Calculated properties

CsAsSO$_6$ (space group P2$_1$/m, No. 11) by r2SCAN+rVV10 => theoretical energy gap 3.9 eV
CrVTeBr$_3$ (space group Ima2, No. 46) by r2SCAN+U+rVV10 (remark: the magnetic order is undecided) => magnetic moment per atom 0.0 μB/atom
CaNiAl$_4$ intermetallic (space group Cmcm, No. 63) by r2SCAN => B$_0$ 81 GPa
Ba$_2$ReMnH$_6$ (barium rhenium manganese hydride) (space group Fm$\bar{3}$m, No. 225) by r2SCAN => site magnetic moment (max.) 4.14 Bohr magnetons, saturation magnetic polarisation J$_s$ 0.00 T, ferromagnetic stabilization energy relative to the lowest competing magnetic order -67 meV per magnetic atom
OsCo11Ce (space group #44) by PBE => site magnetic moment (max.) 1.75 Bohr magnetons, saturation magnetic polarisation J$_s$ 1.20 T, magnitude of the spin polarization at the Fermi level 66 %
Cu$_2$MgGeSe$_4$ (space group Pmn2$_1$, No. 31) by r2SCAN => mean atomic volume 23 Å³/atom
KCuHfS$_3$ (potassium copper hafnium sulfide) (space group Cmcm, No. 63) by an optimally tuned hybrid with spin-orbit coupling => theoretical energy gap 2.1 eV; vs experimental value: optical gap 1.7 eV (roughly, at an unstated temperature, by diffuse reflectance, on a powder)
CsAgAu2S2 (space group C2/m) by r2SCAN => magnetic moment per atom 0.0 μB/atom